formula & space group & case & method & remark & result & observed \\
\hline
As3Ga4In3P4 & R3m, No. 160 & antimony dopant on a phosphorus site (next to 4 In), 1 out of 12 & HSE06 & - & calculated widest gap near the Fermi level 0.767 eV; calculated gap between filled and empty levels 0.767 eV & - \\
BeCs4P2 & R-3m, No. 166 & neutral beryllium vacancy, calculated in a cell of 28 atoms & HSE06 & - & calculated widest gap near the Fermi level 0.852 eV; calculated gap between filled and empty levels 0.774 eV & - \\
CdPb2Se4Sn & R-3m, No. 166 & neutral selenium vacancy (next to 3 Cd and 3 Pb), calculated in a cell of 32 atoms & HSE06 & - & calculated widest gap near the Fermi level 0.246 eV; calculated gap between filled and empty levels 0.147 eV & - \\
orthorhombic copper germanate & - & platinum dopant on a copper site, 1 out of 6 & HSE06 & not the ground state & calculated widest gap near the Fermi level 2.781 eV; calculated gap between filled and empty levels 2.781 eV; net spin moment of the cell 5 μB; largest spin moment on one atom 0.785 μB & undoped CuGeO3 (orthorhombic chain germanate, Pmma): band gap = 3.5 eV (optical absorption) \\
F6GaTl & R-3, No. 148 & aluminum dopant on a gallium site, 1 out of 4 & DD-PBE0 & - & calculated widest gap near the Fermi level 7.416 eV; calculated gap between filled and empty levels 7.416 eV & - \\
rhombohedral LaGaO3 & R-3c & - & LDA & - & calculated widest gap near the Fermi level 3.478 eV; calculated gap between filled and empty levels 3.478 eV & LaGaO3 (Pnma): band gap = 4.4 eV \\
BeCd2HgTe4 & Pmm2, No. 25 & neutral tellurium vacancy (next to 1 Be), calculated in a cell of 32 atoms & DD-RSH-CAM & - & calculated widest gap near the Fermi level 1.610 eV; calculated gap between filled and empty levels 1.610 eV & - \\
ordered InAs0.5Sb0.5 & P1, No. 1 & - & revPBE0 & doubtful & calculated widest gap near the Fermi level 0.632 eV; calculated gap between filled and empty levels 0.632 eV & InAs0.5Sb0.5 (alloy, zinc blende, F-43m): band gap = 0.11 eV (film, 5 K, magneto-infrared transmission) \\